Calculated properties

## lautite (CuAsS)
GGA-PBE results
formation energy: -0.2 eV atom⁻¹
experiment: formation enthalpy = -64.11 kJ/mol (298 K, EMF with Cu+ solid electrolyte)

## MgLaGa (P31m), neutral Mg-on-La antisite, 27-atom cell
GGA-PBEsol results
density of states N(E) averaged over approximately EF ± 0.4 eV: 0.510 states/eV per atom

## Pd16SbPI2 (I-4)
GGA-PBE results
atomic volume: 17 Å3/atom

## InSc3O6 (R3)
DFT-LDA results
remark: doubtful
hole effective mass mh* harmonically averaged over directions: 2.133 m_0

## titanium nitride (TiN), (001)-oriented surface, film 6.4 angstroms in thickness
GGA-PBE results
surface formation energy: 1.2 J m⁻²

## MgCdZn2S4 (Cm), (010)-oriented surface, film 9.8 angstroms in thickness
HSE results
ionisation energy: 6.8 eV

## Y2PF3 (Cmmm), neutral V_F defect (site 1 of 2), 24 atoms per supercell
vdW-DF2 results
remark: doubtful
net spin magnetisation per cell: 0.001 Bohr magnetons
maximum spin magnetic moment on a single atom: 0.000 Bohr magnetons

## CdBrI (P3m1), nanosheet, 1 layer thick
PBE+D3(BJ) results
remark: doubtful
ionisation energy: 6.5 eV

## chalcopyrite copper gallium sulfide (I-42d), neutral V_Cu defect, 32 atoms per supercell
GGA-PBEsol results
average outward displacement of the defect's nearest neighbors: -0.091 Å
largest displacement magnitude among host-lattice atoms: 0.093 Å

## hafnium germanate (HfGeO4) (I-4m2)
HSE06@PBE results
computed direct band gap: 4.755 eV

## GaAl2N3 (P3m1), Cd_Ga defect (site 2 of 2), substituted fraction x = 1/8
PET-OMAD-S+D3(BJ) (machine-learned potential) results
energy of substitution: 3.8 eV

## InSbSe3, neutral Se_Sb defect in a sheet, 20 atoms per supercell
GGA-PBEsol results
remark: doubtful
density of states N(E) averaged over approximately EF ± 0.4 eV: 0.180 states/eV per atom

## Cd12Se9Te2S (Cm)
PET-OMat-S (machine-learned potential) results
polycrystalline transverse sound velocity: 1.680 km/s
ΘD (elastic): 179.7 K

## Fe3Co (Cmmm), (010)-oriented surface, film 8.1 angstroms in thickness
MACE-MPA-0 (machine-learned potential) results
surface formation energy: 2.4 J m⁻²

## SrMg2FeH8 (P-3m1), (10-10) surface, 7.8 Å film
MS2 results
remark: doubtful: it includes the strain energy of another functional's geometry
surface formation energy: 0.5 J m⁻²

## MoSTe (P3m1), nanosheet, 2-layer stack
r2SCAN+rVV10 results
remark: doubtful
ionisation energy: 6.1 eV

## Si5GeC6 (P31m)
GFN1-xTB (tight binding) results
atomic volume: 11 Å3/atom

## Y2SSe2 (P-6m2), neutral Y vacancy (6-fold site), under -1% of biaxial strain in the (0001) plane (on the ordered crystal's own axes), 35-atom cell, from the pure elements
GGA-PBE results
remark: doubtful: it includes the strain energy of another functional's geometry
formation energy: 6.5 eV

## LaBiOSe2 (P4/nmm)
PBE+D3(BJ) results
atomic volume: 25 Å3/atom

## rock-salt strontium oxide (Fm-3m), (001)-oriented surface, film 10.4 angstroms in thickness
GGA-PBEsol results
electron affinity (EA): 1.1 eV
experiment: SrO (Fm-3m): electron affinity = 1 eV

## Ga2Al3Sb4As (R3m)
PBEsol+D3(BJ) results
remark: doubtful: the gap is so narrow that the bands may be crossed or inverted
computed direct band gap: 0.066 eV

## Al2Si2O7 (C2/c), (001)-oriented surface, film 8.8 angstroms in thickness
rigid-ion Morse (force field) results
surface formation energy: 2.4 J m⁻²

## Ga2Al3P2As3 (R3m), (11-20) surface, 4.0 Å film
GGA-PBE results
ionisation energy: 5.7 eV

## AlBAs2 (R3m), (11-20)-oriented surface, film 12.8 angstroms in thickness
DFT-LDA results
remark: doubtful: the gap is so narrow that the bands may be crossed or inverted
computed band gap: 0.1 eV